DFT results

[HSE06] Zr4NiCu [P4/mmm]: calculated band-gap energy = 0.00 eV
[LDA] InAl3P2As2 [Pmm2]: atomic volume = 22.4 A^3/atom
[r2SCAN] L10 ZnPt [P4/mmm]: atomic volume = 14.1 A^3/atom [observed: volume 14.40 Å³/atom (diffraction)]
[HSE06] AlAg2LaMg [I-4m2]: calculated band-gap energy = 0.00 eV